Calculated properties

1. MoPb2 (I4/mmm): DFT-PBE density of states at the Fermi level 0.701 states/eV per atom, mean Fermi velocity 3.930 10⁵ m/s
2. Nb<sub>5</sub>CN<sub>4</sub> (R-3m): PET-MAD-S 1.6 (machine-learned potential) energy of formation -1.06 eV per atom
3. ordered BeSe<sub>0.75</sub>S<sub>0.25</sub> (P-43m), -2% biaxial strain parallel to (111): HSE06@PBE computed band gap 3.29 eV
4. ordered CdSe<sub>0.2</sub>Te<sub>0.8</sub> (R3m): PET-OMAD-S (machine-learned potential) bulk modulus 41 GPa
5. Ti<sub>2</sub>Si<sub>3</sub>C<sub>5</sub> (P3m1), +1% axial strain along [0001] at fixed cross-section: DFT-PBEsol energy relative to the unstrained cell 1.280 meV/atom, uniaxial stress, positive in tension 3.561 GPa
6. ordered Mg<sub>0.5</sub>Cd<sub>0.5</sub>GaAlO<sub>4</sub> (Imm2), uniaxial strain ε = +1% along [100]: DFT (LDA) computed smallest direct gap 2.729 eV
7. fcc Fe (Fm-3m): PBE+rVV10L volume 10.4 Å³ per atom [experiment: volume 11.89 Å³/atom (diffraction)]
8. In<sub>3</sub>NTe<sub>3</sub> (P-62m): DFT-PBE (remark: without LO-TO splitting) top optical phonon 507 cm⁻¹
9. Mn<sub>3</sub>O<sub>4</sub> (I4<sub>1</sub>/amd), -1% biaxial strain parallel to (100): DFT-PBEsol (remark: not the ground state) density of states within about 0.4 eV of the Fermi level 0.327 states/eV per atom, spin polarisation near the Fermi level 26.78 %, largest spin moment on one atom 3.753 μB, energy relative to the unstrained cell 1.733 meV/atom, mean in-plane stress, positive in tension -2.287 GPa [experiment: unstrained Mn3O4 (hausmannite, I41/amd): ordered moment 4.34 μB (for Mn, 4.7 K, tetrahedral A site)]
10. TlO<sub>4</sub>I (F-43m): SevenNet-l3i5 (machine-learned potential) energy of formation -0.26 eV per atom
11. ordered Sn<sub>0.5</sub>Ge<sub>0.5</sub>O, free-standing 2D crystal: DFT-PBEsol computed smallest direct gap 2.217 eV
12. bcc Cs: r2SCAN+SOC computed band gap 0.00 eV [experiment: band gap 0 eV (bcc, a metal, no gap)]